C8H10ClN3O (P-1) / LDA / theoretical E_g (direct): 2.773 eV
CsScS2 (P6_3/mmc), at a pressure of 2 GPa / HSE06 / theoretical E_g (direct): 3.634 eV
Ba4Au2AsP (P2/m) / HSE06 / theoretical E_g (direct): 0.858 eV
zinc fluorotitanate (ZnTiF6) (Fm-3m), at a pressure of 12 GPa / WC / theoretical E_g (direct): 4.282 eV
TiGeO4 (I-4), (001)-plane biaxial strain: +1.5%, cell clamped out of plane / r2SCAN / theoretical E_g (direct): 4.961 eV
Ba2ZnB2O6 (R-3m) / PBEsol / theoretical E_g (direct): 3.695 eV
POI3 (Pmn2_1), +1% [001] uniaxial strain / r2SCAN+D3(BJ) / theoretical E_g (direct): 2.397 eV
CH4N2O (P21212), at 0.5 GPa / HSE06+D3 (remark: doubtful: it relaxed to a cell whose proportions differ from the given one's by over 8%) / theoretical E_g (direct): 7.211 eV / directional harmonic mean hole mass ⟨1/m_h*⟩⁻¹: 2.933 m₀
TlSrF3 (Pm-3m) / HSE06 / theoretical E_g (direct): 5.892 eV / median of the energy distribution of optical transitions: 9.698 eV
Lu2ScAlO6 (C2/m), +3% uniaxial strain along [010] / HSE06 / theoretical E_g (direct): 5.494 eV / directional harmonic mean hole mass ⟨1/m_h*⟩⁻¹: 1.279 m₀
Ba2BiTaO6 (Pmm2) / HSE06 / theoretical E_g (direct): 3.192 eV; vs experimental value: Ba2BiTaO6 (R-3): band gap = 3.2 eV (film, 40 nm, optical absorption)
Ag4Fe2Sn2Se7S (Pm) / HSE06 / theoretical E_g (direct): 1.163 eV / maximum spin magnetic moment on a single atom: 3.511 μB
C6H5ClN2O2 (Pc), at a pressure of 1 GPa / HSE06+D3(BJ) / theoretical E_g (direct): 2.380 eV
Ag2HfCl6 (R-3) / rev-vdW-DF2 / theoretical E_g (direct): 3.135 eV
BaSc2Se4O12 (P-1) / mBEEF / theoretical E_g (direct): 4.778 eV
C6Al2Cl10N2S4 (P-1), at a pressure of 2 GPa / HSE06+D3(BJ) / theoretical E_g (direct): 1.526 eV
Cd3Zn2Te4Se (Cm), at 3 GPa / revM06 / theoretical E_g (direct): 3.136 eV
In7GaSe4S4 (P3m1) / CAM-B3LYP / theoretical E_g (direct): 3.775 eV
C18H16S2 (P2_1/c) / r2SCAN+rVV10 / theoretical E_g (direct): 2.891 eV
α-N (Pa-3) / DD-PBE0 / theoretical E_g (direct): 14.79 eV; vs experimental value: N2 (Pa-3): optical gap = 8.5 eV (film, 6 K, VUV absorption)
As2S2Se (R-3m) / r2SCAN+D3(BJ) / theoretical E_g (direct): 1.016 eV
Ge5SSe2Te2 (R-3m), at 1 GPa / HSE06 / theoretical E_g (direct): 0.394 eV
Mg2NiPdO6 (R3) / r2SCAN / theoretical E_g (direct): 1.556 eV
C18H10Cl2 (P-1) / rVV10 (remark: doubtful: the cell isn't fully relaxed) / theoretical E_g (direct): 1.145 eV